pyrite-type PtP2 [Pa-3], Ni substituting for Pt, 1 in 8 by WC (remark: doubtful: it includes the strain energy of another functional's geometry) => substitutional energy 1.08 eV
ceria (CeO2) [Fm-3m], C substituting for O, 1 in 32 by DD-RSH-CAM => calculated widest DOS gap near the Fermi level EF 1.466 eV, calculated energy gap between occupied and unoccupied states 1.092 eV, M_tot per cell 2 μB, maximum local spin moment 0.791 μB; vs experiment: undoped CeO2 (Fm-3m): optical gap 3.25 eV (from O 2p to Ce 4f states, at an unstated temperature, by diffuse reflectance)
C1 Ge1 Nb3 [Cmcm] by MS-B86bl => formation energy from the elements -0.63 eV per atom
Fe4Pt5Ni4 [P-1] by HISS (remark: doubtful: the cells may be in different spin or electronic states, so their differences needn't come from the stated change) => near-Fermi-level density of states (DOS, window half-width ≈ 0.4 eV) 0.286 states/eV per atom, spin polarisation of the electronic states near the Fermi level -26.63 %, maximum local spin moment 3.471 μB